BaIr2B2 (I4/mmm): theory against experiment

Lattice constant a: calculated: GGA-PBEsol 3.912 Å; r²SCAN 3.943 Å; GGA-PBE 3.955 Å | experiment: 3.935 Å
Lattice constant c: calculated: r²SCAN 11.45 Å; GGA-PBE 11.47 Å; GGA-PBEsol 11.26 Å | experiment: 11.407 Å